How well do first-principles methods describe 3R-LiTiS2 (R-3m)?

Lattice constant c. Calculations give 18.38 Å with DFT-r2SCAN, 18.29 Å with DFT-PBEsol and 18.47 Å with DFT-PBE. In the lab it is 18.075 Å (3-layer polytype, powder).

Lattice constant a. Calculations give 3.464 Å with DFT-r2SCAN, 3.462 Å with DFT-PBE and 3.406 Å with DFT-PBEsol. In the lab it is 3.53 Å (3-layer polytype, powder).